{"compound": "Ge3 Hf1 Mn3 Sc2", "space_group": "Amm2, No. 38", "method": "PBEsol", "calculated band gap [eV]": 0.00}
{"compound": "Co1 Si1", "space_group": "Immm, No. 71", "system": "+1.12% shear strain between [010] and [001]", "method": "r2SCAN", "remark": "without LO-TO splitting", "highest zone-center phonon frequency [cm-1]": 533, "measured": "unstrained Co1 Si1 (P213): highest zone-centre phonon 420 cm⁻¹ (single crystal, infrared reflectivity)"}
{"compound": "Cl1 F2 Na3", "space_group": "P-3m1, No. 164", "method": "LDA", "calculated band gap [eV]": 3.55}
{"compound": "Ba1 Ge1 Li2 O4", "space_group": "I-42m, No. 121", "method": "r2SCAN", "remark": "doubtful", "hole mass (harmonic mean over directions) [m_e]": 1.240}
{"compound": "Ge1 O4 Zr1", "space_group": "Cmmm, No. 65", "system": "-0.8% biaxial strain in the (010) plane", "method": "DD-r2SCANH", "calculated band gap [eV]": 3.97}
{"compound": "ordered In0.25Al0.75N", "space_group": "P3m1, No. 156", "system": "at 16 GPa", "method": "HSE06", "calculated band gap [eV]": 2.77}
{"compound": "ordered In0.5Ga0.5As0.75Sb0.25", "space_group": "P3m1, No. 156", "system": "+1% biaxial strain in the (0001) plane, other dimensions held", "method": "sX-LDA", "calculated band gap [eV]": 0.00}
{"compound": "Al2 In1 Mg3 Y6", "space_group": "Immm, No. 71", "method": "r2SCAN+SOC", "density of states within about 0.4 eV of the Fermi level [states/eV per atom]": 0.575}
{"compound": "Ag1 Cu3 Pt1", "space_group": "R3m, No. 160", "method": "vdW-DF-C09", "density of states within about 0.2 eV of the Fermi level [states/eV per atom]": 0.326}
{"compound": "C1 Cd1 N2", "space_group": "R-3m, No. 166", "system": "+1% biaxial strain in the (0001) plane", "method": "rev-vdW-DF2", "energy relative to the unstrained cell [meV/atom]": 1.000, "mean in-plane stress, positive in tension [GPa]": 1.205}
{"compound": "ordered Hf0.5Zr0.5GeO4", "space_group": "I-4m2, No. 119", "system": "-3% biaxial strain in the (100) plane", "method": "HSE06", "calculated smallest direct gap [eV]": 6.757}
{"compound": "Cu2InGaSe4", "space_group": "I-4", "method": "HSE06", "remark": "doubtful: it includes the strain energy of another functional's geometry", "energy of mixing from CuInSe2 and CuGaSe2 in the I-42m structure [meV/atom]": -4.422}
{"compound": "As1 Ga2 In1 N2", "space_group": "Imm2, No. 44", "method": "MACE-MPA-0 (machine-learned potential)", "remark": "doubtful: it relaxed to a cell whose proportions differ from the given one's by over 8%", "lowest optical phonon at the zone centre (negative if imaginary) [cm⁻¹]": 62.06}
{"compound": "In2 N4 Sc1 Y1", "space_group": "R-3m, No. 166", "system": "at 15 GPa", "method": "r2SCAN", "volume [Å³/atom]": 12.0}
{"compound": "Ca4LaYSe6", "space_group": "C2/m", "method": "PET-OMAD-S (machine-learned potential)", "volume [Å³/atom]": 25.1}
{"compound": "Au3 Nb1", "space_group": "P4/mmm, No. 123", "method": "r2SCAN+SOC", "density of states within about 0.2 eV of the Fermi level [states/eV per atom]": 0.557, "mean Fermi velocity [10⁵ m/s]": 6.048}
{"compound": "La2 Mg1 O6 Si1", "space_group": "I4/m, No. 87", "system": "-1.2% biaxial strain in the (001) plane", "method": "r2SCAN+D3(BJ)-ATM", "calculated smallest direct gap [eV]": 4.083}
{"compound": "Al1 Cu1 Ni1 Ti1", "space_group": "F-43m, No. 216", "method": "BLYP", "volume [Å³/atom]": 13.7}
{"compound": "ScV2N", "space_group": "Cmmm", "method": "LDA", "density of states within about 0.2 eV of the Fermi level [states/eV per atom]": 0.922, "mean Fermi velocity [10⁵ m/s]": 2.204}
{"compound": "ordered ScTe0.5S0.5", "space_group": "R3m, No. 160", "system": "-2% biaxial strain in the (11-20) plane", "method": "vdW-DF", "volume [Å³/atom]": 21.8}
{"compound": "Ir4 Mg3 Zr1", "space_group": "Im-3m, No. 229", "method": "r2SCAN", "density of states within about 0.2 eV of the Fermi level [states/eV per atom]": 0.279}
{"compound": "ordered Cs0.6Li0.4Cl", "space_group": "Imm2, No. 44", "method": "PET-OMAD-S (machine-learned potential)", "volume [Å³/atom]": 28.1}
{"compound": "B1 Ga1 P2", "space_group": "P3m1, No. 156", "system": "+1.6% biaxial strain in the (10-10) plane", "method": "PET-OMAD-S (machine-learned potential)", "volume [Å³/atom]": 15.9}
{"compound": "ordered Ba0.5Sr0.5Ag2", "space_group": "Immm, No. 71", "method": "PET-OMat-S (machine-learned potential)", "formation energy [eV/atom]": -0.30}
{"compound": "Ag1 F3", "space_group": "R-3c, No. 167", "method": "r2SCAN", "remark": "doubtful", "density [g/cm³]": 4.118, "lattice constant a [Å]": 5.721}
{"compound": "stannite-type Cu2ZnSnS4", "system": "+3% uniaxial strain along [100], other dimensions held", "method": "r2SCAN", "energy relative to the unstrained cell [meV/atom]": 5.621, "uniaxial stress, positive in tension [GPa]": 2.967}
{"compound": "MgSiF6", "space_group": "Fm-3m", "method": "r2SCAN", "formation energy [eV/atom]": -3.60}
{"compound": "Al4 Pd1 Y2 Zn1", "space_group": "Amm2, No. 38", "method": "LAK", "density of states within about 0.2 eV of the Fermi level [states/eV per atom]": 0.314}
{"compound": "Au1 Ba1 Pd2", "space_group": "R-3m, No. 166", "method": "PBEsol", "bulk modulus [GPa]": 61}
{"compound": "CsKH2", "space_group": "R3m", "method": "mBEEF", "calculated band gap [eV]": 3.42}
{"compound": "Cu1 La2 Li1 O2 Se2", "space_group": "P-4m2, No. 115", "method": "PBEsol", "mean electron effective mass [m_e]": 0.46}
{"compound": "Ir6 Rh1 Ti1", "space_group": "Fm-3m, No. 225", "method": "PBEsol", "lowest optical phonon at the zone centre (negative if imaginary) [cm⁻¹]": 100.4, "electron-phonon coupling constant λ": 0.314, "electrons' mean free path at 300 K [nm]": 9.548}